First-principles data

Q: What does AM05 give for neutral interstitial hydrogen in Tl3ClBr2 [#187] (under -2.4% of biaxial strain in the (0001) plane (on the ordered crystal's own axes), 24-atom cell) (remark: doubtful: the moment doesn't fit the electron count, so bands are partly filled on this k-mesh)?
A: The total spin magnetic moment of the cell is 0.890 μ_B and the maximum spin magnetic moment on a single atom is 0.145 μ_B.

Task: estimate the PBEsol result for a neutral vacant silicon site (next to 3 Ge and 1 Si) in Si5Ge3 [#215] (32-atom cell).
Answer: mean outward relaxation of the nearest neighbours around the defect -0.174 Å and largest displacement of a host atom 0.227 Å

Task: estimate the PBE result for a carbon atom occupying a nitrogen lattice site (next to 3 Ge and 1 Si) in Ge3Si3N8 [#166] (1 in 16).
Answer: energy of substitution 3.11 eV

Q: What does PBEsol give for a (110) film of Co2GaAl (about 8 Å thick, with Sn for the outermost Al)?
A: The computed E_gap is 0.00 eV.

Task: estimate the PET-OMAD-S (machine-learned potential) result for an antimony atom occupying a tellurium lattice site (site 2 of 3) in WMoSeTe3 [#156] (1 in 12) (remark: doubtful: it includes the strain energy of another functional's geometry).
Answer: energy of substitution 0.58 eV

Task: estimate the PBE result for WN [#194].
Answer: atomic volume 10.1 Å³ per atom
In experiments on WN (P-6m2), the volume is 10.23 Å³/atom (diffraction).

Q: What does PBE give for neutral antisite magnesium on the vanadium sublattice in MgV2O6 [#12] (27-atom cell)?
A: The mean outward relaxation of the nearest neighbours around the defect is 0.164 Å and the largest displacement of a host atom is 0.255 Å.

Task: estimate the PBE+D3 result for the (11-20) facet of Al5PAs4 [#160] (8.0 Å film).
Answer: E_vac − E_CBM 4.11 eV

Task: estimate the r²SCAN+rVV10 result for CrB-type NiB.
Answer: N(E) within ~0.4 eV of E_F 0.287 states/eV per atom

Q: What does r²SCAN give for the (001) facet of Pb3Se2Te [#71] (6.6 Å film)?
A: The computed E_gap is 0.00 eV.

Q: What does PBE give for an arsenic atom occupying a tellurium lattice site in a sheet of MoTe2 (7.14% As) (remark: doubtful: the moment doesn't fit the electron count, so bands are partly filled on this k-mesh)?
A: The total spin magnetic moment of the cell is 0.554 μ_B and the maximum spin magnetic moment on a single atom is 0.049 μ_B.

Task: estimate the PET-MAD-S 1.6 (machine-learned potential) result for the (110) facet of Hf2Au [#139] (9.1 Å film).
Answer: surface energy 2.08 J/m²